{"formula": "ZrNb2MoN4", "sg": "P-3m1", "xc": "PET-OMAD-S (machine-learned potential)", "mean atomic volume [Å^3/atom]": 10.8}
{"formula": "Li₂H₂SbCl", "sg": "Pm", "case": "at a pressure of 2.5 GPa", "xc": "DFT (PBEsol)", "mean atomic volume [Å^3/atom]": 14.8}
{"formula": "rhombohedral perovskite LaAlO₃", "xc": "DFT (PBEsol)", "mean atomic volume [Å^3/atom]": 10.8, "experiment": "volume = 10.85 Å³/atom (diffraction)"}
{"formula": "Ga2PSb", "sg": "P-4m2", "xc": "r2SCAN meta-GGA", "mean atomic volume [Å^3/atom]": 24.3}
{"formula": "Sn4S7Se", "sg": "P3m1", "xc": "PET-MAD-S 1.6+D3(BJ) (machine-learned potential)", "mean atomic volume [Å^3/atom]": 23.3}
{"formula": "ordered Sr₀.₅Ba₀.₅Mg₂Sb₂", "sg": "P2/m", "xc": "PET-OMat-S (machine-learned potential)", "mean atomic volume [Å^3/atom]": 32.0}
{"formula": "Ga2Al4AsPSb4", "sg": "P3m1", "xc": "DFT (PBE)", "mean atomic volume [Å^3/atom]": 27.3}
{"formula": "HfTi3O8", "sg": "P2", "xc": "DFT (PBEsol)", "mean atomic volume [Å^3/atom]": 10.6}
{"formula": "ordered InGa₀.₅Al₀.₅O₃", "sg": "Cm", "case": "+2% equibiaxial strain in (001)", "xc": "DFT (PBEsol)", "mean atomic volume [Å^3/atom]": 11.9}
{"formula": "RuNiCu3", "sg": "I4mm", "xc": "PET-OMat-S (machine-learned potential)", "mean atomic volume [Å^3/atom]": 12.1}
{"formula": "Pd₄S₅F₃", "sg": "Imm2", "case": "at a pressure of 6 GPa", "xc": "DFT (PBE)", "mean atomic volume [Å^3/atom]": 16.1}
{"formula": "LiCoPbO₄", "sg": "Imma", "xc": "PBE+U", "mean atomic volume [Å^3/atom]": 12.1}
{"formula": "Ca2ScCoO5", "sg": "Ima2", "xc": "PBE+U", "mean atomic volume [Å^3/atom]": 13.3}
{"formula": "BaCd₂S₃", "sg": "Cmmm", "xc": "PET-MAD-S 1.6 (machine-learned potential)", "mean atomic volume [Å^3/atom]": 27.8}
{"formula": "Ge₃C", "sg": "P6₃mc", "case": "+1.5% equibiaxial strain in (0001)", "xc": "MACE-MPA-0 (machine-learned potential)", "mean atomic volume [Å^3/atom]": 17.3}
{"formula": "Ca₃AuN", "sg": "Pm-3m", "xc": "revTPSS", "mean atomic volume [Å^3/atom]": 22.4, "experiment": "volume = 22.42 Å³/atom (diffraction)"}
{"formula": "ordered W₀.₅Mo₀.₅N", "sg": "P6₃/mmc", "case": "uniaxial strain ε = +2% along [1-100]", "xc": "DFT-LDA", "mean atomic volume [Å^3/atom]": 9.9}
{"formula": "ordered Sn₀.₁₂₅Si₀.₃₇₅Ge₀.₅", "sg": "Amm2", "case": "uniaxial strain ε = +1.2% along [010]", "xc": "MACE-MPA-0 (machine-learned potential)", "mean atomic volume [Å^3/atom]": 23.5}
{"formula": "ordered Zr₀.₅Hf₀.₅GeSi", "sg": "C2", "case": "uniaxial strain ε = -2.25% along [001]", "xc": "PET-MAD-S 1.6 (machine-learned potential)", "mean atomic volume [Å^3/atom]": 17.0}
{"formula": "KAgSnF₆", "sg": "F-43m", "xc": "PBE+D3(BJ)", "mean atomic volume [Å^3/atom]": 19.3}
{"formula": "L21 Co₂FeIn", "xc": "SevenNet-0 (machine-learned potential)", "mean atomic volume [Å^3/atom]": 13.3, "experiment": "volume = 11.67 Å³/atom (diffraction)"}
{"formula": "ordered Cd₀.₅Zn₀.₅SiO₃", "sg": "C2/c", "xc": "SevenNet-0 (machine-learned potential)", "mean atomic volume [Å^3/atom]": 11.8}
{"formula": "cubic Laves phase NbCo₂", "case": "-0.75% equibiaxial strain in (110)", "xc": "DFT (PBE)", "mean atomic volume [Å^3/atom]": 12.5, "experiment": "unstrained NbCo2 (Fd-3m): volume = 12.95 Å³/atom (diffraction)"}
{"formula": "hexagonal close-packed Nb", "xc": "r2SCAN meta-GGA", "mean atomic volume [Å^3/atom]": 18.6, "experiment": "Nb (Im-3m): volume = 18.07 Å³/atom (diffraction)"}
{"formula": "SnGeSiN₄", "sg": "Cm", "xc": "DFT (PBEsol)", "mean atomic volume [Å^3/atom]": 10.4}
{"formula": "TaSi3C4", "sg": "P3m1", "xc": "DFT (PBEsol)", "mean atomic volume [Å^3/atom]": 11.3}
{"formula": "Al₃V₃N₈", "sg": "P-6", "xc": "PET-OMat-S (machine-learned potential)", "mean atomic volume [Å^3/atom]": 12.6}
{"formula": "hexagonal ZnS", "xc": "r2SCAN meta-GGA", "mean atomic volume [Å^3/atom]": 19.6, "experiment": "volume = 19.81 Å³/atom (diffraction)"}
{"formula": "AgZn", "sg": "R-3m", "xc": "r2SCAN meta-GGA", "mean atomic volume [Å^3/atom]": 15.8, "experiment": "AgZn (Pm-3m): volume = 15.72 Å³/atom (diffraction)"}
{"formula": "Ga₂Al₄N₃Sb₃", "sg": "P3m1", "case": "at a pressure of 2 GPa", "xc": "r2SCAN+rVV10", "mean atomic volume [Å^3/atom]": 17.0}
{"formula": "ordered Cd₀.₆₂₅Zn₀.₃₇₅S₀.₁₂₅Se₀.₈₇₅", "sg": "R3m", "case": "-3.6% equibiaxial strain in (0001)", "xc": "DFT (PBEsol)", "mean atomic volume [Å^3/atom]": 24.4}
{"formula": "Li8SiGeO8", "sg": "Amm2", "xc": "SevenNet-0 (machine-learned potential)", "mean atomic volume [Å^3/atom]": 9.7}